LC-ωPBE predicts that Cd2SnGeBr8 (P-1) (remark: doubtful: the step to a band edge, which was taken from another method's bands, may not hold here) has a computed band-gap energy of 7.59 eV.
MS-B86bl predicts that Y2CrN (No. 166) (+1.5% biaxial strain in the (0001) plane) has a computed band-gap energy of 0.00 eV.
HISS gives ReNCl4 (No. 79) (at 4 GPa) a computed band-gap energy of 2.08 eV.
r2SCAN predicts that Sc6As2PSe3 (No. 12) (+1.2% uniaxial strain along [100]) has a computed band-gap energy of 0.00 eV.
vdW-DF2 predicts that RhCu3 (No. 139) has a computed band-gap energy of 0.00 eV.
DD-RSH-CAM gives MgGa2GeN4 (No. 121) (on the lattice of MgAl2GeN4) a computed band-gap energy of 4.34 eV.
EV93 predicts that ZrMoSe2Te2 (No. 187) has a computed band-gap energy of 0.00 eV.
HSE06 predicts that Ge2F2IBr (No. 9) has a computed band-gap energy of 3.36 eV.
MS-B86bl gives Sc2SiS (No. 166) a computed band-gap energy of 0.00 eV.
r2SCAN predicts that GeSi5 (No. 44) (+1% uniaxial strain along [001]) has a computed band-gap energy of 0.69 eV.
HSE06 gives Ta5W (No. 2) a computed band-gap energy of 0.00 eV.
PBEsol gives Rb3Sc3TeSe5 (No. 8) a computed band-gap energy of 1.14 eV.
PBEsol+U predicts that anti-CdI2-type Ti2O (P-3m1) (+2% uniaxial strain along [1-100]) has a computed band-gap energy of 0.00 eV.
HSE06 predicts that HgZn3Se4 (No. 160) (on the lattice of HgZn3S4) has a computed band-gap energy of 1.57 eV.
SOGGA gives Al4P3Sb (No. 160) (+2.4% uniaxial strain along [0001]) a computed band-gap energy of 0.00 eV.
SCAN gives Hf2CSe MAX phase a computed band-gap energy of 0.00 eV.
optB88-vdW predicts that Sr3CaRu4P4 (No. 107) has a computed band-gap energy of 0.00 eV.
rev-vdW-DF2 predicts that Ba2CaMgZn2Se6 (No. 12) has a computed band-gap energy of 1.89 eV.
HSE06+D3(BJ) predicts that TaNbTiSnS8 (No. 2) has a computed band-gap energy of 0.00 eV.
HSE06 gives BaCa2SeO6 (R-3) (+2% biaxial strain in the (0001) plane, other dimensions held) a computed band-gap energy of 4.34 eV.
rVV10 predicts that GeClBr (No. 12) (at 1 GPa) has a computed band-gap energy of 2.18 eV.
rSCAN gives HP-LaPdSn (+1.5% uniaxial strain along [11-20]) a computed band-gap energy of 0.00 eV.
HSE06+D3(BJ) gives As2Se3 (No. 62) a computed band-gap energy of 0.99 eV. Experiment gives As2Se3 (amorphous) an optical gap of 1.76 eV (298 K, Tauc gap).
HISS predicts that A15-type V3Ge (+2.4% uniaxial strain along [110]) has a computed band-gap energy of 0.00 eV. As measured, unstrained V3Ge (Pm-3n) has a band gap of 0 eV (a metal, no gap).
TASK gives La2PtO2 (No. 139) a computed band-gap energy of 1.71 eV.
LDA gives Pb3S2Br2 (No. 12) a computed band-gap energy of 1.13 eV.
r2SCANh gives In2GaAl3P6 (No. 157) a computed band-gap energy of 2.34 eV.
PBE0 predicts that BaAu2O4 (I41/a) (+1.2% uniaxial strain along [001]) has a computed band-gap energy of 3.77 eV.
r2SCAN0 predicts that zinc blende HgSe (-3% biaxial strain in the (111) plane, other dimensions held) has a computed band-gap energy of 0.74 eV. Experiment gives unstrained HgSe (F-43m) a band gap of 0.0 eV (zero-gap material).
HSE06+D3(BJ) gives orthorhombic SiS2 a computed band-gap energy of 3.87 eV.
HSE06 predicts that NaHS (No. 87) (-2.4% biaxial strain in the (001) plane) has a computed band-gap energy of 3.92 eV.
DD-r2SCANH predicts that RbAgCdTe2 (I-4m2) (on the lattice of RbNaCdTe2) has a computed band-gap energy of 1.69 eV.